Computed values

With LDA, we obtain for orthorhombic ZnHgSeTe in No. 25 a V/N of 27.1 Å³ per atom.
Calculations on tetragonal HfZrCrN3 in No. 107 with SevenNet-0 (machine-learned potential) yield a V/N of 11.2 Å³ per atom.
Calculations on hexagonal BaSrPt10 in No. 191 with r²SCAN yield a V/N of 19.1 Å³ per atom.
With r2SCAN+D3(BJ), we obtain for rhombohedral GaAlO3 in No. 160 a V/N of 10.4 Å³ per atom.
Calculations on hcp Ag in P63/mmc (started as hcp) with PBE yield a V/N of 17.8 Å³ per atom. When it is measured, the volume is 17.81 Å³/atom (diffraction).
Calculations on rhombohedral InSbSe3 in No. 160 (under 8 GPa) with PBEsol yield a V/N of 21.9 Å³ per atom.
With MACE-MPA-0 (machine-learned potential), we obtain for rhombohedral TiWCo4 in No. 166 a V/N of 12.3 Å³ per atom.
Calculations on tetragonal PdMg in No. 123 with PET-OMAD-S (machine-learned potential) yield a V/N of 15.5 Å³ per atom. Experiment gives PdMg (Pm-3m) a volume of 15.78 Å³/atom (diffraction).
With SevenNet-0 (machine-learned potential), we obtain for monoclinic SnC3O8 in No. 5 a V/N of 9.9 Å³ per atom.
With PET-OMAD-S (machine-learned potential), we obtain for epsilon-Fe2N-type W2C a V/N of 12.4 Å³ per atom.
Calculations on rocksalt LiI (under 1 GPa) with r²SCAN yield a V/N of 25.9 Å³ per atom. When LiI (Fm-3m) at ambient pressure is measured, the volume is 27.00 Å³/atom (diffraction).
Calculations on BaTi2NbO6 in R32 (at 6 GPa) with PET-OMat-S (machine-learned potential) yield a V/N of 12.0 Å³ per atom.
Calculations on orthorhombic Ge3Si3N8 in No. 44 with PET-MAD-S 1.6 (machine-learned potential) yield a V/N of 9.0 Å³ per atom.
With rSCAN, we obtain for orthorhombic Pb3F5I in No. 36 (under 4.5 GPa) a V/N of 18.1 Å³ per atom.
Calculations on monoclinic InGa3Al2Sb6 in No. 8 with PET-MAD-S 1.6 (machine-learned potential) yield a V/N of 30.1 Å³ per atom.
Calculations on monoclinic PbCd5S2Se4 in No. 8 (under uniaxial strain of -0.75% in the [010] direction) with r²SCAN yield a V/N of 29.0 Å³ per atom.